DFT results

At the PET-OMAD-S (machine-learned potential) level, AlGa₃PAs₃ in Pm shows a formation energy of -0.36 eV per atom.
According to optB86b-vdW, Ge₂SiN₄ in Cc (-4.5% isotropic strain within the (010) plane) (remark: doubtful) has a hole mass (harmonic mean over directions) of 1.157 m_e.
According to PBEsol, Al₅In₂As₇ in I-4m2 (+1.5% isotropic strain within the (110) plane) has a lattice constant a of 4.098 Å, a lattice constant c of 41.12 Å, a density of 4.277 g/cm³, a mean distance to the nearest neighbour of 2.501 Å, a shortest distance from As to its first shell of neighbours of 2.476 Å and a longest distance from As to its first shell of neighbours of 2.620 Å.
At the PET-OMat-S (machine-learned potential) level, InSb in F-43m (on the lattice of GaSb) (remark: without LO-TO splitting) shows a highest zone-center phonon of 210 cm⁻¹. In experiments on unstrained InSb (F-43m), the highest zone-centre phonon is 179.5 cm⁻¹ (300 K, THz-TDS and far-FTIR reflectivity).
At the PBE level, SnGe₃ in P6₃mc (remark: doubtful) shows a density of states within about 0.2 eV of the Fermi level of 0.062 states/eV per atom.
At the PBE level, MoRu in Pm-3m shows a density of states within about 0.2 eV of the Fermi level of 1.837 states/eV per atom, a mean Fermi velocity of 3.622 10⁵ m/s, a spin polarisation near the Fermi level of 20.76 % and a largest spin moment on one atom of 0.431 μB.
According to PBEsol, a sheet of ZrSnS2Se2 (+1.5% biaxial strain in its plane) (remark: doubtful) has a work function of 6.07 eV.
At the PBE level, WC-type tantalum monoarsenide (+1.5% isotropic strain within the (0001) plane) (remark: without LO-TO splitting) shows a highest zone-center phonon of 239 cm⁻¹. As measured, unstrained TaAs (non-centrosymmetric body-centred tetragonal, I41md) has a highest zone-centre phonon of 260.9 cm⁻¹ (single crystal, 300 K, polarized Raman scattering).
According to PBE, rock-salt ScP in Fm-3m has a density of 3.358 g/cm³, a mean distance to the nearest neighbour of 2.658 Å, a lattice constant a of 5.316 Å and a mean distance from the P site to its 6 nearest neighbours of 2.658 Å. Experimentally, it has a density of 3.28 g/cm³ (X-ray) and a = 5.309 Å (NaCl type, 298 K).
At the PBE level, MoW₂O₉ in Cmmm shows an elastic Debye temperature of 592.6 K.
According to r²SCAN, Al₂ScLaO₆ in I-42m has an electron effective mass of 1.28 electron masses.
According to GFN1-xTB (tight binding), AlGa₇As₈ in Cm (+2% equibiaxial strain in (100), other strain components zero) has an energy relative to the unstrained cell of 7.696 meV/atom and a mean in-plane stress, positive in tension of 2.488 GPa.